Q: What does r2SCAN give for NiCuCs3O5 (#12)?
A: The magnetization M is 0.00 Bohr magnetons per atom.

Q: What does r2SCAN+rVV10 give for PbAuI3 (R-3)?
A: The bulk elastic modulus is 18 GPa.

Task: estimate the HSE06 result for Ca2MgSi2O7 (dicalcium magnesium disilicate) (#14).
Answer: average volume per atom 12.6 Å³ per atom
In experiments on Ca2MgSi2O7 (P-421m), the volume is 12.81 Å³/atom (300 K, diffraction).

Q: What does r2SCAN give for NdMgAg2 (R-3m)?
A: The E_f is -0.28 eV atom⁻¹.

Task: estimate the r2SCAN result for Fe4NaSb12 skutterudite.
Answer: density ρ 7.23 g/cm3, energy relative to the most stable decomposition products 37 meV per atom, energy of cohesion 2.97 eV atom⁻¹ and electronic density of states at the Fermi level N(E_F) 0.35 per eV per atom

Q: What does G0W0 with the Bethe-Salpeter equation (from r2SCAN) give for Ca2SiB2O7 (#113) (remark: estimated for the indirect exciton, with the direct one at 8.43 eV)?
A: The calculated E_g^opt (G0W0+BSE) is 8.27 eV.

Q: What does r2SCAN+rVV10 give for Ag3CsSe2 (#12)?
A: The density ρ is 6.65 g/cm3, the energy relative to the most stable decomposition products is -20 meV per atom and the energy of cohesion is 3.15 eV atom⁻¹.

Q: What does r2SCAN with spin-orbit coupling give for Tl5S2Br (#140)?
A: The signed inversion gap at the r2SCAN level (positive if normal, negative if inverted) is 0.59 eV.

Task: estimate the r2SCAN result for TaZrLuO6 (#31).
Answer: density ρ 8.66 g/cm3, energy relative to the most stable decomposition products 83 meV per atom and energy of cohesion 7.41 eV atom⁻¹

Q: What does r2SCAN+U give for WMn2F7 (#12)?
A: The largest atomic magnetic moment is 4.18 μ_B, the J_s is 0.00 T and the energy by which FM order is favored over the best competing order is -17 meV per magnetic atom.

Q: What does PBE give for AuRb3Ge4 (#59)?
A: The magnetization M is 0.00 Bohr magnetons per atom.

Task: estimate the HSE06 result for FeO (ferrous oxide) (#139).
Answer: E_g^HSE06 2.22 eV

Task: estimate the r2SCAN result for SnRh2Sc (#225).
Answer: average volume per atom 16.4 Å³ per atom

Task: estimate the r2SCAN+U result for VCs2O3 (#63).
Answer: largest atomic magnetic moment 0.66 μ_B, J_s 0.00 T and energy by which FM order is favored over the best competing order -87 meV per magnetic atom

Task: estimate the r2SCAN result for NiNa3O3 (#12).
Answer: average volume per atom 13.2 Å³ per atom

Q: What does r2SCAN+rVV10 give for Rb3B2Cl9 (#2)?
A: The E_f is -1.61 eV atom⁻¹.